Relaxed structures from a DFT study of interstitial Pd in CdS (P63mc)

They can include metastable forms and reference structures, such as a clean host or a free molecule. Learned potentials proposed many of the starting structures, and made any amorphous part.

A periodic cell (Cd24PdS24, charge +2, net moment 2 μB), relaxed in HSE06:
49
Lattice="8.2872 0 -6.7361 -4.1436 7.1769 -6.7361 4.1436 7.1769 6.7361" pbc="T T T"
Cd 4.192 4.849 -10.095
S 6.416 8.286 -7.705
S 4.15 4.876 -7.563
S 2.087 8.515 -7.484
Cd 4.439 9.426 -6.906
Cd 8.189 2.361 -6.737
Cd 4.15 2.494 -6.737
Cd 6.284 5.922 -6.735
Cd 2.088 6.046 -6.695
Pd 2.086 10.793 -5.853
S 0.185 9.675 -4.359
S 3.993 9.698 -4.358
S 4.14 2.361 -4.193
S 8.343 2.432 -4.193
S 2.104 5.946 -4.17
S -2.013 5.995 -4.233
S 6.176 6.034 -4.191
S 8.275 9.645 -4.231
S 6.257 13.232 -4.161
Cd -1.987 8.395 -3.508
Cd 6.192 8.458 -3.504
Cd 0.023 4.757 -3.365
Cd 10.31 8.409 -3.361
Cd 6.265 1.264 -3.345
Cd 4.164 4.746 -3.341
Cd 8.222 4.814 -3.328
Cd 2.096 8.294 -3.323
Cd 4.226 12.046 -3.328
S 1.887 1.077 -0.963
S 6.18 8.613 -0.968
S 0.054 4.734 -0.832
S 2.13 8.324 -0.825
S 10.269 8.349 -0.828
S -0.1 11.938 -0.83
S 4.142 12.06 -0.831
S 4.232 4.712 -0.743
S 8.132 4.739 -0.727
Cd 3.875 2.209 -0.164
Cd 6.149 6.332 -0.17
Cd 0.094 9.564 -0.007
Cd 4.088 9.68 -0.006
Cd 1.99 13.082 -0.009
Cd 2.088 5.934 0.054
Cd 10.277 5.98 0.053
S 6.199 5.812 2.38
S 4.112 9.551 2.506
S 2.001 6.005 2.578
Cd 6.181 8.337 3.237
Cd 4.048 4.843 3.409

A periodic cell (Cd24PdS24, charge +1, net moment 1 μB), relaxed in HSE06:
49
Lattice="8.2872 0 -6.7361 -4.1436 7.1769 -6.7361 4.1436 7.1769 6.7361" pbc="T T T"
Pd 4.242 7.102 -11.074
S 4.103 4.755 -7.502
S 2.039 8.372 -7.493
S 6.209 8.366 -7.516
Cd 8.248 2.367 -6.769
Cd 2.036 5.972 -6.7
Cd 6.192 5.958 -6.744
Cd 4.13 9.563 -6.724
S 4.073 2.43 -4.198
S 8.232 2.371 -4.209
S -2.024 5.944 -4.223
S 2.038 6.005 -4.176
S 6.181 5.961 -4.21
S 8.277 9.506 -4.216
S 0.053 9.609 -4.207
S 4.168 9.589 -4.193
S 6.193 13.219 -4.233
Cd 4.104 4.812 -3.354
Cd 6.2 8.334 -3.363
Cd 2.106 8.392 -3.355
Cd 0.068 4.71 -3.315
Cd 8.246 4.838 -3.342
Cd -1.932 8.506 -3.259
Cd 4.084 11.942 -3.329
Cd 6.043 1.277 -3.236
Cd 8.192 11.763 -3.239
S 10.325 8.361 -0.853
S 2.045 1.19 -0.838
S -0.026 4.769 -0.811
S 4.117 4.782 -0.828
S 8.255 4.76 -0.833
S 2.056 8.363 -0.83
S 6.194 8.353 -0.838
S 4.142 11.947 -0.826
S -0.019 11.955 -0.849
Cd 10.329 5.967 -0.061
Cd 2.058 13.145 -0.056
Cd 4.089 2.403 -0.001
Cd 2.048 5.976 -0.01
Cd 6.188 5.966 -0.011
Cd 4.131 9.547 -0.015
Cd 8.26 9.518 0.013
Cd 0.008 9.578 -0.011
S 2.046 5.941 2.527
S 6.228 5.995 2.524
S 4.114 9.55 2.52
Cd 4.153 4.822 3.354
Cd 2.07 8.329 3.354
Cd 6.178 8.373 3.366

A periodic cell (Cd24PdS24), relaxed in HSE06:
49
Lattice="8.2872 0 -6.7361 -4.1436 7.1769 -6.7361 4.1436 7.1769 6.7361" pbc="T T T"
Pd 4.183 7.222 -11.359
S 4.127 4.771 -7.555
S 2.06 8.373 -7.555
S 6.219 8.36 -7.552
Cd 2.038 5.966 -6.769
Cd 6.223 5.95 -6.769
Cd 4.143 9.579 -6.773
Cd 8.278 2.325 -6.724
Cd 6.253 13.176 -6.734
S 4.143 2.4 -4.232
S 8.29 2.494 -4.194
S -1.986 5.935 -4.206
S 2.096 5.975 -4.229
S 6.224 6.004 -4.228
S 0.016 9.581 -4.234
S 4.137 9.568 -4.231
S 8.296 9.572 -4.229
S 6.159 13.123 -4.206
Cd 0.09 4.729 -3.36
Cd 4.171 4.79 -3.402
Cd 8.311 4.896 -3.356
Cd 2.076 8.364 -3.406
Cd 6.216 8.394 -3.405
Cd 4.078 11.932 -3.367
Cd 6.176 1.23 -3.333
Cd -2.004 8.411 -3.328
Cd 8.302 11.922 -3.334
S 2.07 1.191 -0.887
S 4.143 4.776 -0.868
S 2.056 8.355 -0.872
S 6.201 8.372 -0.87
S 10.341 8.37 -0.885
S -0.01 11.944 -0.887
S -0.003 4.736 -0.843
S 8.306 4.799 -0.841
S 4.102 11.964 -0.847
Cd 2.059 5.959 -0.05
Cd 4.122 9.565 -0.054
Cd 4.116 2.388 -0.031
Cd 6.216 5.976 -0.05
Cd 8.278 9.544 -0.029
Cd 0.005 9.572 -0.025
Cd 2.018 13.173 0.001
S 2.091 6.01 2.485
S 6.208 5.982 2.485
S 4.164 9.556 2.481
Cd 4.142 4.797 3.319
Cd 2.091 8.393 3.323
Cd 6.225 8.363 3.32

A periodic cell (Cd24PdS24, charge +4), relaxed in HSE06 with forces of up to 0.10 eV/Å left:
49
Lattice="8.2872 0 -6.7361 -4.1436 7.1769 -6.7361 4.1436 7.1769 6.7361" pbc="T T T"
Pd 4.149 7.156 -12.632
S 4.267 4.656 -7.533
S 1.911 8.29 -7.543
S 6.24 8.522 -7.535
Cd 2.257 5.932 -6.754
Cd 6.135 6.142 -6.75
Cd 4.019 9.39 -6.754
Cd 4.19 2.291 -6.592
Cd -0.085 9.548 -6.591
Cd 8.329 9.631 -6.591
S 8.264 1.915 -4.495
S -2.442 6.214 -4.492
S 6.635 13.339 -4.5
S 2.093 6.056 -4.25
S 6.111 5.951 -4.246
S 4.206 9.473 -4.248
S 4.035 2.371 -4.085
S 8.347 9.458 -4.083
S 0.06 9.646 -4.085
Cd 0.262 4.686 -3.397
Cd 8.212 5.054 -3.387
Cd 3.902 11.731 -3.384
Cd 1.987 1.168 -3.258
Cd 6.07 1.214 -3.281
Cd 4.076 4.776 -3.313
Cd 6.241 8.305 -3.306
Cd 10.415 8.277 -3.263
Cd 2.112 8.397 -3.303
Cd -1.956 8.461 -3.274
Cd 8.327 11.796 -3.272
Cd 0.032 12.022 -3.262
S 8.004 4.567 -0.957
S -0.04 5.101 -0.961
S 4.445 11.793 -0.96
S 4.001 4.705 -0.794
S 6.331 8.264 -0.788
S 2.084 8.492 -0.785
S 1.826 1.074 -0.621
S 10.571 8.188 -0.62
S 0.032 12.204 -0.625
Cd -0.071 2.844 -0.141
Cd 9.984 5.659 -0.146
Cd 2.516 12.968 -0.143
Cd 6.051 5.905 0.016
Cd 2.094 6.115 0.022
Cd 4.263 9.434 0.026
S 2.087 5.918 2.566
S 6.228 5.998 2.564
S 4.104 9.55 2.57

A periodic cell (Cd24PdS24, charge +2), relaxed in HSE06:
49
Lattice="8.2872 0 -6.7361 -4.1436 7.1769 -6.7361 4.1436 7.1769 6.7361" pbc="T T T"
Pd 4.354 7.044 -11.07
S 4.109 4.763 -7.506
S 2.025 8.386 -7.457
S 6.206 8.366 -7.507
Cd 8.227 2.359 -6.831
Cd 6.204 5.952 -6.763
Cd 2.061 5.985 -6.691
Cd 4.129 9.553 -6.719
S -1.996 5.912 -4.266
S 6.322 13.412 -4.256
S 8.128 2.171 -4.239
S 3.988 2.476 -4.211
S 6.179 5.917 -4.227
S 2.026 6.035 -4.174
S 8.254 9.493 -4.232
S 0.063 9.616 -4.198
S 4.197 9.589 -4.196
Cd 6.202 8.291 -3.359
Cd 10.331 8.305 -3.403
Cd 0.116 4.686 -3.293
Cd 4.077 4.84 -3.337
Cd 8.238 4.872 -3.305
Cd 2.122 8.408 -3.336
Cd 4.035 11.903 -3.311
Cd 5.901 1.366 -3.159
Cd -1.912 8.576 -3.218
Cd 8.138 11.707 -3.213
S 10.298 8.37 -0.884
S 2.047 1.192 -0.827
S -0.009 4.761 -0.796
S 4.123 4.789 -0.819
S 8.271 4.754 -0.815
S 6.2 8.345 -0.842
S 2.064 8.368 -0.819
S 4.188 11.939 -0.836
S -0.006 11.955 -0.849
Cd 10.345 5.987 -0.118
Cd 2.098 13.132 -0.141
Cd 4.075 2.421 0.014
Cd 2.061 5.983 -0.005
Cd 6.19 5.973 -0.013
Cd 4.144 9.535 -0.01
Cd 8.253 9.524 0.009
Cd 0.013 9.578 -0.021
S 2.044 5.895 2.532
S 6.257 6.011 2.526
S 4.08 9.55 2.521
Cd 4.177 4.826 3.359
Cd 6.139 8.386 3.383

A periodic cell (Cd24PdS24, charge +4), relaxed in DD-RSH-CAM with forces of up to 0.10 eV/Å left:
49
Lattice="8.2872 0 -6.7361 -4.1436 7.1769 -6.7361 4.1436 7.1769 6.7361" pbc="T T T"
Pd 4.147 7.156 -12.629
S 4.281 4.65 -7.533
S 1.899 8.281 -7.543
S 6.238 8.537 -7.536
Cd 2.268 5.924 -6.752
Cd 4.007 9.385 -6.752
Cd 6.137 6.155 -6.749
Cd 4.197 2.286 -6.588
Cd -0.094 9.545 -6.587
Cd 8.33 9.639 -6.587
S 8.262 1.913 -4.504
S -2.446 6.217 -4.502
S 6.635 13.339 -4.509
S 2.088 6.061 -4.25
S 6.108 5.943 -4.247
S 4.214 9.474 -4.249
S 4.031 2.373 -4.08
S 8.348 9.453 -4.078
S 0.063 9.65 -4.08
Cd 0.231 4.709 -3.413
Cd 8.207 5.014 -3.405
Cd 3.942 11.748 -3.402
Cd 1.982 1.173 -3.252
Cd 6.07 1.215 -3.283
Cd 4.069 4.779 -3.311
Cd 6.242 8.297 -3.305
Cd 10.414 8.27 -3.256
Cd 2.118 8.402 -3.301
Cd -1.956 8.461 -3.277
Cd 8.326 11.796 -3.274
Cd 0.038 12.024 -3.255
S 7.99 4.556 -0.964
S -0.042 5.118 -0.968
S 4.461 11.787 -0.967
S 3.989 4.703 -0.79
S 6.339 8.254 -0.784
S 2.089 8.504 -0.781
S 1.815 1.07 -0.608
S 10.58 8.18 -0.606
S 0.034 12.216 -0.61
Cd -0.072 2.854 -0.158
Cd 9.974 5.653 -0.161
Cd 2.526 12.963 -0.159
Cd 6.043 5.896 0.022
Cd 2.091 6.127 0.027
Cd 4.275 9.433 0.03
S 2.085 5.91 2.574
S 6.237 6.001 2.572
S 4.098 9.556 2.577

A periodic cell (Cd24PdS24, charge +3, net moment 1 μB), relaxed in DD-RSH-CAM:
49
Lattice="8.2872 0 -6.7361 -4.1436 7.1769 -6.7361 4.1436 7.1769 6.7361" pbc="T T T"
Pd 4.233 7.221 -12.571
S 4.238 4.676 -7.523
S 1.934 8.316 -7.549
S 6.212 8.466 -7.524
Cd 2.224 5.957 -6.746
Cd 6.157 6.089 -6.702
Cd 4.033 9.453 -6.749
Cd 8.31 9.613 -6.659
Cd -0.098 9.531 -6.606
S 6.726 13.413 -4.492
S 8.309 2.181 -4.372
S -2.251 6.143 -4.373
S 6.16 5.912 -4.196
S 2.052 5.997 -4.24
S 4.202 9.463 -4.236
S 4.036 2.354 -4.096
S 8.323 9.493 -4.135
S 0.077 9.623 -4.103
Cd 8.24 4.745 -3.471
Cd -0.01 4.824 -3.493
Cd 3.853 11.709 -3.354
Cd 6.13 1.283 -3.299
Cd 4.074 4.767 -3.328
Cd 2.114 8.335 -3.317
Cd 6.26 8.29 -3.313
Cd 10.368 8.294 -3.277
Cd -1.956 8.463 -3.269
Cd 8.368 11.819 -3.271
Cd 1.974 1.181 -3.235
S -0.041 5.067 -0.976
S 8.094 4.625 -0.941
S 4.403 11.8 -0.935
S 4.019 4.702 -0.796
S 6.292 8.267 -0.79
S 2.094 8.458 -0.795
S 10.5 8.264 -0.668
S 0.044 12.101 -0.702
S 1.847 1.074 -0.592
Cd -0.088 2.805 -0.158
Cd 10.085 5.748 -0.16
Cd 2.422 12.916 -0.134
Cd 6.09 5.889 -0.004
Cd 2.081 6.081 0.027
Cd 4.242 9.436 0.068
Cd 8.314 9.467 0.117
S 2.05 5.925 2.57
S 6.222 6.005 2.558
S 4.09 9.577 2.605
Cd 4.144 4.832 3.434

A periodic cell (Cd24PdS24, charge +2, net moment 2 μB), relaxed in DD-RSH-CAM:
49
Lattice="8.2872 0 -6.7361 -4.1436 7.1769 -6.7361 4.1436 7.1769 6.7361" pbc="T T T"
Cd 4.192 4.85 -10.096
S 6.432 8.276 -7.711
S 4.149 4.88 -7.562
S 2.088 8.531 -7.474
Cd 4.453 9.419 -6.915
Cd 8.185 2.361 -6.735
Cd 4.152 2.498 -6.735
Cd 6.286 5.92 -6.733
Cd 2.088 6.054 -6.696
Pd 2.084 10.792 -5.846
S 0.184 9.675 -4.367
S 3.991 9.698 -4.368
S 4.141 2.361 -4.188
S 8.343 2.434 -4.188
S 2.107 5.945 -4.169
S -2.012 5.996 -4.232
S 6.174 6.034 -4.186
S 8.274 9.645 -4.23
S 6.256 13.234 -4.161
Cd -1.983 8.397 -3.512
Cd 6.187 8.462 -3.51
Cd 0.024 4.756 -3.365
Cd 10.309 8.408 -3.361
Cd 6.265 1.265 -3.338
Cd 4.164 4.745 -3.333
Cd 8.22 4.815 -3.323
Cd 2.095 8.294 -3.323
Cd 4.225 12.046 -3.328
S 1.871 1.067 -0.97
S 6.181 8.632 -0.974
S 0.058 4.733 -0.832
S 2.133 8.32 -0.824
S 10.267 8.346 -0.827
S -0.105 11.937 -0.829
S 4.143 12.065 -0.83
S 4.246 4.704 -0.732
S 8.12 4.733 -0.719
Cd 3.86 2.2 -0.171
Cd 6.15 6.349 -0.178
Cd 0.099 9.563 -0.006
Cd 4.087 9.684 -0.005
Cd 1.987 13.079 -0.008
Cd 2.095 5.929 0.053
Cd 10.27 5.976 0.053
S 6.199 5.812 2.37
S 4.112 9.549 2.507
S 1.999 6.004 2.578
Cd 6.181 8.331 3.232
Cd 4.048 4.844 3.409

A periodic cell (Cd24PdS24), relaxed in DD-RSH-CAM:
49
Lattice="8.2872 0 -6.7361 -4.1436 7.1769 -6.7361 4.1436 7.1769 6.7361" pbc="T T T"
Pd 4.182 7.221 -11.375
S 4.127 4.772 -7.557
S 2.061 8.373 -7.557
S 6.218 8.359 -7.554
Cd 2.039 5.967 -6.769
Cd 6.222 5.95 -6.769
Cd 4.143 9.579 -6.773
Cd 8.278 2.335 -6.723
Cd 6.245 13.171 -6.732
S 4.143 2.399 -4.231
S 8.291 2.494 -4.19
S -1.986 5.936 -4.201
S 2.096 5.974 -4.228
S 6.225 6.005 -4.228
S 0.015 9.581 -4.234
S 4.136 9.568 -4.231
S 8.297 9.572 -4.229
S 6.158 13.123 -4.2
Cd 0.088 4.73 -3.362
Cd 4.172 4.79 -3.403
Cd 8.311 4.894 -3.358
Cd 2.075 8.364 -3.407
Cd 6.216 8.395 -3.406
Cd 4.078 11.933 -3.369
Cd 6.18 1.229 -3.337
Cd -2.009 8.409 -3.332
Cd 8.303 11.926 -3.338
S 2.065 1.188 -0.882
S 4.143 4.775 -0.868
S 2.055 8.355 -0.872
S 6.202 8.372 -0.87
S 10.345 8.367 -0.88
S -0.01 11.949 -0.881
S -0.003 4.74 -0.844
S 8.302 4.797 -0.842
S 4.106 11.962 -0.848
Cd 2.06 5.96 -0.05
Cd 4.122 9.564 -0.054
Cd 4.115 2.387 -0.032
Cd 6.215 5.977 -0.05
Cd 8.279 9.544 -0.029
Cd 0.004 9.573 -0.026
Cd 2.026 13.168 0.003
S 2.091 6.011 2.486
S 6.207 5.982 2.485
S 4.165 9.555 2.481
Cd 4.141 4.798 3.322
Cd 2.093 8.393 3.325
Cd 6.225 8.362 3.323

A periodic cell (Cd24PdS24, charge +2), relaxed in DD-RSH-CAM:
49
Lattice="8.2872 0 -6.7361 -4.1436 7.1769 -6.7361 4.1436 7.1769 6.7361" pbc="T T T"
Pd 4.341 7.065 -11.112
S 4.111 4.763 -7.511
S 2.023 8.385 -7.452
S 6.205 8.364 -7.51
Cd 8.223 2.366 -6.836
Cd 6.203 5.952 -6.763
Cd 2.065 5.984 -6.688
Cd 4.128 9.552 -6.719
S -2 5.903 -4.254
S 6.336 13.418 -4.255
S 8.117 2.171 -4.238
S 3.978 2.479 -4.209
S 6.176 5.913 -4.227
S 2.021 6.04 -4.172
S 8.253 9.488 -4.234
S 0.066 9.619 -4.195
S 4.205 9.595 -4.196
Cd 6.203 8.286 -3.36
Cd 10.326 8.298 -3.405
Cd 0.107 4.688 -3.297
Cd 4.07 4.844 -3.337
Cd 8.233 4.859 -3.31
Cd 2.128 8.415 -3.338
Cd 4.05 11.913 -3.317
Cd 5.892 1.372 -3.155
Cd -1.91 8.563 -3.222
Cd 8.154 11.712 -3.222
S 10.297 8.37 -0.884
S 2.044 1.186 -0.815
S -0.006 4.767 -0.796
S 4.124 4.789 -0.817
S 8.267 4.751 -0.816
S 6.201 8.345 -0.843
S 2.066 8.369 -0.819
S 4.197 11.935 -0.839
S -0.003 11.957 -0.843
Cd 10.34 5.985 -0.124
Cd 2.11 13.121 -0.132
Cd 4.073 2.421 0.019
Cd 2.064 5.986 -0.001
Cd 6.19 5.974 -0.011
Cd 4.146 9.533 -0.007
Cd 8.252 9.526 0.009
Cd 0.012 9.577 -0.023
S 2.043 5.886 2.537
S 6.263 6.014 2.529
S 4.077 9.546 2.525
Cd 4.184 4.827 3.363
Cd 6.132 8.387 3.393

A periodic cell (Cd24PdS24, charge +2), relaxed in DD-RSH-CAM with forces of up to 0.22 eV/Å left:
49
Lattice="8.2872 0 -6.7361 -4.1436 7.1769 -6.7361 4.1436 7.1769 6.7361" pbc="T T T"
Pd 4.219 7.117 -11.146
S 4.115 4.762 -7.496
S 2.021 8.38 -7.486
S 6.204 8.361 -7.501
Cd 2.057 5.987 -6.701
Cd 6.209 5.952 -6.745
Cd 4.118 9.546 -6.725
S 8.234 2.273 -4.231
S 4.034 2.446 -4.209
S 6.186 5.913 -4.215
S -2.091 5.981 -4.235
S 2.022 6.021 -4.183
S 8.257 9.485 -4.228
S 0.065 9.625 -4.201
S 4.18 9.567 -4.201
S 6.275 13.248 -4.246
Cd 6.195 8.291 -3.363
Cd 10.342 8.326 -3.391
Cd 0.082 4.715 -3.304
Cd 4.083 4.823 -3.341
Cd 8.271 4.895 -3.312
Cd 2.108 8.396 -3.34
Cd 4.037 11.886 -3.313
Cd 5.965 1.32 -3.202
Cd -1.895 8.544 -3.213
Cd 8.189 11.704 -3.205
S 10.308 8.366 -0.858
S 2.044 1.185 -0.822
S 8.261 4.745 -0.822
S -0.011 4.779 -0.809
S 4.122 4.787 -0.823
S 6.194 8.34 -0.844
S 2.059 8.373 -0.822
S 4.177 11.935 -0.827
S -0.003 11.963 -0.836
Cd -0.051 2.377 -0.094
Cd 10.33 5.968 -0.11
Cd 2.103 13.13 -0.102
Cd 4.073 2.418 0.011
Cd 2.066 5.99 -0.009
Cd 6.191 5.965 -0.008
Cd 4.142 9.533 -0.008
Cd 8.243 9.52 0.008
Cd 0.009 9.582 -0.02
S 2.069 5.929 2.529
S 6.258 6.013 2.528
S 4.091 9.569 2.526
Cd 4.184 4.838 3.368
Cd 6.151 8.388 3.386

A periodic cell (Cd24PdS24, charge +1, net moment 1 μB), relaxed in HSE06:
49
Lattice="8.2872 0 -6.7361 -4.1436 7.1769 -6.7361 4.1436 7.1769 6.7361" pbc="T T T"
Pd 4.217 7.127 -11.267
S 4.122 4.761 -7.517
S 2.031 8.369 -7.508
S 6.199 8.37 -7.519
Cd 8.25 2.388 -6.772
Cd 2.052 5.971 -6.72
Cd 6.204 5.964 -6.749
Cd 4.116 9.561 -6.732
S 4.065 2.424 -4.195
S 8.232 2.378 -4.201
S -2.03 5.936 -4.21
S 2.051 6.008 -4.193
S 6.179 5.963 -4.215
S 8.273 9.514 -4.205
S 0.029 9.595 -4.194
S 4.158 9.579 -4.201
S 6.208 13.206 -4.215
Cd 4.11 4.809 -3.351
Cd 6.194 8.338 -3.361
Cd 10.347 8.336 -3.361
Cd 2.092 8.389 -3.352
Cd 6.05 1.279 -3.254
Cd 0.077 4.72 -3.332
Cd 8.246 4.846 -3.34
Cd -1.964 8.466 -3.262
Cd 8.237 11.798 -3.26
Cd 4.084 11.934 -3.341
S 2.047 1.184 -0.816
S -0.01 4.777 -0.818
S 4.116 4.781 -0.823
S 8.256 4.767 -0.826
S 6.192 8.349 -0.833
S 2.057 8.367 -0.824
S 10.32 8.368 -0.835
S -0.018 11.949 -0.828
S 4.15 11.938 -0.831
Cd 4.092 2.402 0.01
Cd 2.059 5.983 0.009
Cd 6.183 5.969 0.004
Cd 10.326 5.968 -0.049
Cd 4.133 9.541 0.002
Cd 8.252 9.531 0.011
Cd 0.001 9.57 -0.001
Cd 2.08 13.127 -0.049
S 2.055 5.944 2.545
S 6.221 5.992 2.541
S 4.111 9.546 2.537
Cd 4.15 4.804 3.379
Cd 6.174 8.369 3.392

A periodic cell (Cd24PdS24, charge +1, net moment 1 μB), relaxed in DD-RSH-CAM:
49
Lattice="8.2872 0 -6.7361 -4.1436 7.1769 -6.7361 4.1436 7.1769 6.7361" pbc="T T T"
Pd 4.221 7.119 -11.25
S 4.118 4.76 -7.518
S 2.031 8.369 -7.509
S 6.201 8.371 -7.522
Cd 8.249 2.4 -6.768
Cd 6.199 5.966 -6.751
Cd 2.049 5.972 -6.716
Cd 4.116 9.56 -6.729
S 4.056 2.428 -4.196
S 8.231 2.381 -4.196
S -2.023 5.93 -4.204
S 2.05 6.008 -4.19
S 6.183 5.957 -4.216
S 8.273 9.498 -4.211
S 0.044 9.607 -4.199
S 4.163 9.582 -4.199
S 6.194 13.199 -4.211
Cd 4.11 4.813 -3.354
Cd 6.192 8.331 -3.364
Cd 10.352 8.333 -3.361
Cd 2.099 8.39 -3.355
Cd 6.04 1.284 -3.257
Cd 0.076 4.72 -3.327
Cd 8.25 4.837 -3.343
Cd -1.945 8.485 -3.263
Cd 8.225 11.776 -3.259
Cd 4.086 11.941 -3.344
S 2.04 1.18 -0.809
S -0.011 4.785 -0.815
S 4.116 4.78 -0.827
S 8.245 4.763 -0.827
S 2.055 8.368 -0.827
S 6.196 8.351 -0.837
S 10.327 8.363 -0.83
S 4.155 11.932 -0.832
S -0.019 11.961 -0.822
Cd 4.09 2.4 0.003
Cd 2.061 5.984 0.006
Cd 6.181 5.972 0.001
Cd 10.312 5.962 -0.048
Cd 4.133 9.539 -0.002
Cd 8.259 9.528 0.01
Cd 0.002 9.577 -0.007
Cd 2.092 13.121 -0.047
S 2.054 5.945 2.543
S 6.219 5.996 2.539
S 4.11 9.548 2.535
Cd 4.151 4.816 3.38
Cd 6.168 8.369 3.394

A periodic cell (Cd24PdS24, charge +1, atomic moments summing to 0.8 μB), relaxed in r2SCAN+rVV10:
49
Lattice="8.2872 0 -6.7361 -4.1436 7.1769 -6.7361 4.1436 7.1769 6.7361" pbc="T T T"
Pd 4.132 7.301 -11.102
S 4.125 4.764 -7.498
S 2.042 8.355 -7.507
S 6.207 8.367 -7.517
Cd 2.046 5.956 -6.709
Cd 6.207 5.967 -6.722
Cd 4.124 9.565 -6.742
Cd 8.288 9.568 -6.727
S 4.094 2.42 -4.211
S 8.277 2.462 -4.214
S -2.102 5.943 -4.215
S 2.025 5.995 -4.183
S 6.177 5.973 -4.194
S 8.293 9.498 -4.201
S 0.05 9.598 -4.211
S 4.161 9.573 -4.209
S 6.253 13.101 -4.228
Cd 4.103 4.807 -3.351
Cd 2.101 8.38 -3.353
Cd 6.203 8.354 -3.357
Cd 6.016 1.209 -3.25
Cd 0.025 4.721 -3.334
Cd 8.268 4.888 -3.325
Cd -1.903 8.424 -3.265
Cd 4.1 11.92 -3.329
Cd 8.281 11.785 -3.243
S 2.052 1.179 -0.843
S -0.027 4.782 -0.825
S 4.126 4.773 -0.827
S 8.267 4.774 -0.816
S 2.055 8.362 -0.83
S 6.196 8.363 -0.832
S 10.343 8.357 -0.843
S -0.014 11.939 -0.849
S 4.131 11.957 -0.821
Cd -0.02 2.382 -0.042
Cd 4.096 2.387 -0.005
Cd 2.06 5.973 -0.012
Cd 6.189 5.977 -0.013
Cd 10.351 5.963 -0.049
Cd 8.276 9.524 -0.007
Cd 4.127 9.553 -0.02
Cd 2.043 13.142 -0.033
S 2.08 5.949 2.526
S 6.25 5.989 2.524
S 4.127 9.551 2.517
Cd 4.173 4.812 3.36
Cd 2.091 8.33 3.362
Cd 6.189 8.368 3.364
